[r2SCAN+rVV10] La₃IrAs (Cmcm, #63): volume = 29.2 Å³/atom
[r2SCAN+U] K₂UO₂(C₂O₄)(SO₄)·3H₂O (P1̄, #2): volume = 12.8 Å³/atom; vs experimental value: volume = 12.84 Å³/atom (diffraction)